At the DFT-PBE level, YSc3Al2N6 in C2 (-1% biaxial strain in the (001) plane) shows a lattice parameter a of 5.478 Å, a b of 9.290 Å, a c lattice constant of 5.538 Å, a density of 4.558 g/cc, a mean NN distance of 2.131 Å and a minimum distance from N to its nearest neighbors of 2.040 Å.
According to DFT-PBEsol, Zr3CN2 in P-3m1 has a lattice parameter a of 3.252 Å, a c lattice constant of 7.937 Å, a density of 7.164 g/cc, a mean NN distance of 2.282 Å, a minimum distance from N to its nearest neighbors of 2.273 Å and a maximum distance from N to its first-shell neighbors of 2.327 Å.
At the DFT-PBEsol level, ferroelectric NaNO2 (uniaxial [010] strain of -0.8%) shows a lattice parameter a of 3.589 Å, a b of 5.377 Å, a c lattice constant of 5.532 Å, a density of 2.146 g/cc, a mean NN distance of 1.564 Å and a minimum distance from N to its nearest neighbors of 1.262 Å. In experiments on NaNO2 (Imm2), a = 3.502, b = 5.379, c = 5.521 Å (30 K, diffraction, on the paper's own axes). In experiments on unstrained NaNO2 (Imm2), the density is 2.15 g/cm³.
According to PBE+U, Ba3V2Si4O14 in C2, #5 has a lattice parameter a of 14.79 Å, a b of 8.066 Å, a c lattice constant of 5.366 Å and an angle between the a and c axes of the conventional cell of 91.80 degrees.
According to DFT-PBEsol, Ti2W3CN4 in P3m1 (-0.5% biaxial strain in the (0001) plane) has a lattice parameter a of 2.854 Å, a c lattice constant of 13.91 Å, a density of 12.10 g/cc, a mean NN distance of 2.134 Å, a minimum distance from Ti to its nearest neighbors of 2.112 Å and a maximum distance from Ti to its first-shell neighbors of 2.199 Å.
At the DFT (LDA) level, MnSe in Pmc21, #26 (uniaxial [100] strain of -1%) shows a lattice parameter a of 3.908 Å, a b of 6.633 Å, a c lattice constant of 6.628 Å, a density of 5.177 g/cc, a mean NN distance of 2.398 Å and a minimum distance from Se to its nearest neighbors of 2.398 Å. When unstrained MnSe (Fm-3m) is measured, the density is 5.55 g/cm³ (288 K).
At the PBE+U level, BaCr2O4 in Pmn21, #31 shows a lattice parameter a of 12.37 Å, a b of 5.263 Å and a c lattice constant of 6.045 Å.
At the DFT-PBE level, TiVCo2 in Pmm2, #25 (+1.2% isotropic strain within the (001) plane) shows a lattice parameter a of 2.736 Å, a b of 4.202 Å, a c lattice constant of 4.374 Å, a density of 7.156 g/cc, a mean NN distance of 2.494 Å and a minimum distance from Ti to its nearest neighbors of 2.491 Å.
According to DFT-PBE, HfSe2 in P42/nmc, #137 (at a pressure of 0.5 GPa) has a lattice parameter a of 4.602 Å, a c lattice constant of 6.736 Å, a density of 7.834 g/cc, a mean NN distance of 2.670 Å, a minimum distance from Hf to its nearest neighbors of 2.670 Å and a maximum distance from Hf to its first-shell neighbors of 2.670 Å. Experimentally, HfSe2 (P-3m1) at ambient pressure has a density of 7.46 g/cm³.
According to DFT-PBEsol, Ga3NPAs in P3m1 has a lattice parameter a of 3.688 Å, a c lattice constant of 9.120 Å, a density of 5.088 g/cc and a mean NN distance of 2.170 Å.
At the DFT-r2SCAN level, Hf2Ti3N5 in C2/m, #12 (uniaxial [001] strain of +2.25%) shows a lattice parameter a of 10.25 Å, a b of 3.075 Å, a c lattice constant of 7.719 Å, a density of 8.980 g/cc, a mean NN distance of 2.123 Å and a minimum distance from Hf to its nearest neighbors of 2.142 Å.
At the DFT-PBE level, 2H-AgInO2 in P63/mmc, #194 shows a lattice parameter a of 3.340 Å, a c lattice constant of 12.72 Å, a density of 6.882 g/cc, a mean NN distance of 2.127 Å, a minimum distance from O to its nearest neighbors of 2.098 Å and a maximum distance from O to its first-shell neighbors of 2.211 Å.